{"formula": "trigonal ordered CdS₀.₅Se₀.₅", "sg": "P3m1, no. 156", "case": "(112̄0) surface plane, film 6.3 angstroms in thickness", "xc": "DFT-PBEsol", "surface energy per unit area [J/m²]": 0.36}
{"formula": "orthorhombic Ga₃P₂Sb", "sg": "Imm2, no. 44", "case": "(010) surface plane, film 18.2 angstroms in thickness", "xc": "DFT-HSE06", "electron affinity (EA) [eV]": 3.77}
{"formula": "fluorite-type cobalt disilicide", "case": "neutral antisite Co on the Si sublattice, 24 atoms per supercell", "xc": "DFT-PBEsol", "density of states N(E) averaged over approximately EF ± 0.4 eV [states/eV per atom]": 0.410, "near-EF spin polarization [%]": -0.48, "total magnetization of the cell [μ_B]": 0.847}
{"formula": "portlandite (CaH₂O₂)", "case": "nanosheet, 1L nanosheet", "xc": "HSE06@PBE", "electron affinity (EA) [eV]": 0.96}
{"formula": "monoclinic WMo₂S₆", "sg": "Cm, no. 8", "case": "nanosheet, 1L nanosheet", "xc": "PW91", "remark": "doubtful: it includes the strain energy of another functional's geometry", "ΔHf [eV/atom]": -0.89}
{"formula": "NaSnP", "sg": "P63mc", "case": "neutral P interstitial, 24-atom cell", "xc": "DFT-PBEsol", "remark": "doubtful: the moment doesn't fit the electron count, so bands are partly filled on this k-mesh", "total magnetization of the cell [μ_B]": 0.655, "maximum atom-resolved spin moment [μ_B]": 0.103}
{"formula": "TiNbGe4", "sg": "F222", "case": "(110) surface, 6.5 Å film", "xc": "DFT-PBEsol", "surface energy per unit area [J/m²]": 1.64}
{"formula": "rhombohedral PtAuIn₄", "sg": "R3̄m, no. 166", "xc": "DFT-PBE", "bulk elastic modulus [GPa]": 69}
{"formula": "monoclinic Sr₂Pb₂Bi₃Cl₃", "sg": "Cm, no. 8", "xc": "DFT-HSE06", "calculated energy gap [eV]": 0.00}
{"formula": "Ga3AlN3As", "sg": "P3m1", "case": "C substituting for N (site 3 of 3), 1 in 12", "xc": "DFT-PBE", "lattice parameter a [Å]": 3.366, "cell length c [Å]": 11.49, "average distance from the dopant site to its 4 nearest neighbors [Å]": 1.981, "change in cell volume per atom [%]": -0.404}
{"formula": "Ag2Se", "sg": "Cmcm", "case": "(010) surface, 7.8 Å film", "xc": "DFT-PBEsol", "calculated Eg^dir [eV]": 1.082, "experiment": "bulk Ag2Se (P212121): band gap 0.2 eV (polycrystal)"}
{"formula": "triclinic ordered AlTa₀.₅Nb₀.₅N₂O", "sg": "P1, no. 1", "case": "C at the N position (site 2 of 4), C doping level: 25%", "xc": "DFT-PBEsol", "total magnetization of the cell [μ_B]": 1, "maximum atom-resolved spin moment [μ_B]": 0.737}